{"compound": "ordered W0.5Mo0.5Ru3", "space_group": "P-6m2", "system": "+2% uniaxial strain along [0001], other dimensions held", "method": "DFT (PBE)", "N(E) within ~0.2 eV of EF [states/eV per atom]": 1.085, "energy relative to the unstrained structure [meV per atom]": 9.834, "uniaxial stress (+ tensile, − compressive) [GPa]": 11.01}
{"compound": "LuScMn2O6 (lutetium scandium manganese oxide)", "space_group": "P-3m1", "method": "LAK", "N(E) within ~0.2 eV of EF [states/eV per atom]": 0.051, "near-EF spin polarization [%]": 100, "maximum local spin moment [Bohr magnetons]": 3.741}
{"compound": "HfSi4C3Ge2", "space_group": "I-4m2", "system": "-2% uniaxial strain along [001]", "method": "DFT-LDA", "N(E) within ~0.2 eV of EF [states/eV per atom]": 0.289}
{"compound": "Fe-Co-Pt-Ni compound Fe4Co2PtNi", "space_group": "Amm2", "system": "-2.4% uniaxial strain along [100]", "method": "DFT (PBE)", "N(E) within ~0.2 eV of EF [states/eV per atom]": 0.747, "near-EF spin polarization [%]": -59.34, "maximum local spin moment [Bohr magnetons]": 2.774}
{"compound": "MnNiP", "space_group": "P-62m", "method": "DFT-LDA", "N(E) within ~0.2 eV of EF [states/eV per atom]": 0.760, "near-EF spin polarization [%]": -35.30, "maximum local spin moment [Bohr magnetons]": 1.977}
{"compound": "Sr-Cd-Ag compound SrCd2Ag", "space_group": "P4/mmm", "system": "on the lattice of SrIn2Ag", "method": "DFT (PBEsol)", "remark": "doubtful", "N(E) within ~0.2 eV of EF [states/eV per atom]": 0.479}
{"compound": "GeSi2", "space_group": "I4/mmm", "method": "DFT-LDA", "N(E) within ~0.2 eV of EF [states/eV per atom]": 0.444}
{"compound": "B2 ScAl", "space_group": "Pm-3m", "system": "+1.2% biaxial strain in the (001) plane", "method": "revPBE", "N(E) within ~0.2 eV of EF [states/eV per atom]": 0.406, "mean Fermi speed [10⁵ m/s]": 4.527}
{"compound": "BaCoSnTe4 (barium cobalt tin telluride)", "space_group": "I-4", "method": "DFT (PBE)", "remark": "doubtful", "N(E) within ~0.2 eV of EF [states/eV per atom]": 0.112, "near-EF spin polarization [%]": -45.05}
{"compound": "L12 ScGa3", "method": "DFT (PBE)", "N(E) within ~0.2 eV of EF [states/eV per atom]": 0.465, "mean Fermi speed [10⁵ m/s]": 5.940, "directionally averaged bare plasma frequency [eV]": 6.941, "directionally averaged resistivity–mean free path product [10⁻¹⁶ Ω m²]": 8.805}
{"compound": "ZrTiSe4", "space_group": "I-4m2", "method": "DFT (PBE)", "N(E) within ~0.2 eV of EF [states/eV per atom]": 0.250}
{"compound": "L12 TiZn3", "space_group": "Pm-3m", "system": "on the lattice of TiPd3", "method": "WC", "N(E) within ~0.2 eV of EF [states/eV per atom]": 0.785, "mean Fermi speed [10⁵ m/s]": 3.553}
{"compound": "B2 LuAu", "space_group": "Pm-3m", "method": "AM05", "N(E) within ~0.2 eV of EF [states/eV per atom]": 0.477, "mean Fermi speed [10⁵ m/s]": 7.123, "Voigt–Reuss–Hill shear modulus [GPa]": 47.06, "modulus of elasticity (Hill average) [GPa]": 124.2, "C11 [GPa]": 163.4, "C12 [GPa]": 90.23}
{"compound": "TlInSSe", "space_group": "P4/mmm", "method": "DFT (PBE)", "N(E) within ~0.2 eV of EF [states/eV per atom]": 0.504, "mean Fermi speed [10⁵ m/s]": 7.144}
{"compound": "NbW2SnSi5", "space_group": "Cm", "method": "DFT (PBE)", "N(E) within ~0.2 eV of EF [states/eV per atom]": 0.291}
{"compound": "Hf3ZrCN3", "space_group": "I4mm", "method": "DFT-LDA", "N(E) within ~0.2 eV of EF [states/eV per atom]": 0.273}
{"compound": "FeCoNi2B2 (iron cobalt nickel boride)", "space_group": "Fmm2", "method": "DFT (PBEsol)", "N(E) within ~0.2 eV of EF [states/eV per atom]": 0.955, "near-EF spin polarization [%]": -35.46, "maximum local spin moment [Bohr magnetons]": 1.764}
{"compound": "NbNiSi (niobium nickel silicide)", "space_group": "F-43m", "system": "at 3 GPa", "method": "WC", "N(E) within ~0.2 eV of EF [states/eV per atom]": 0.875, "mean Fermi speed [10⁵ m/s]": 3.302}
{"compound": "Cu2In", "space_group": "P63/mmc", "system": "on the lattice of Au2In", "method": "r2SCAN meta-GGA", "N(E) within ~0.2 eV of EF [states/eV per atom]": 0.275}
{"compound": "Cs2TlNiF6 (cesium thallium nickel fluoride)", "space_group": "Fm-3m", "method": "r2SCAN meta-GGA", "N(E) within ~0.2 eV of EF [states/eV per atom]": 0.149, "near-EF spin polarization [%]": 99.78, "maximum local spin moment [Bohr magnetons]": 1.272}
{"compound": "Cu2MnSnS4 (copper manganese tin sulfide)", "space_group": "I-42m", "system": "on the lattice of Cu2MnSnSe4", "method": "DFT (PBEsol)", "remark": "doubtful", "N(E) within ~0.2 eV of EF [states/eV per atom]": 0.118, "near-EF spin polarization [%]": 21.31}
{"compound": "NbTa3Si4", "space_group": "Pmm2", "system": "on the lattice of ZrTa3Si4", "method": "DFT (PBE)", "N(E) within ~0.2 eV of EF [states/eV per atom]": 0.407}
{"compound": "ordered NiZnSb0.5As0.5", "space_group": "P4mm", "system": "-1.5% uniaxial strain along [001], other dimensions held", "method": "DFT (PBEsol)", "N(E) within ~0.2 eV of EF [states/eV per atom]": 0.395, "uniaxial stress (+ tensile, − compressive) [GPa]": -3.136}
{"compound": "Ba-Al compound BaAl4", "space_group": "I4/mmm", "method": "DFT (PBEsol)", "N(E) within ~0.2 eV of EF [states/eV per atom]": 0.268, "melting point [K]": 1264, "measured": "melting point = 1370 K"}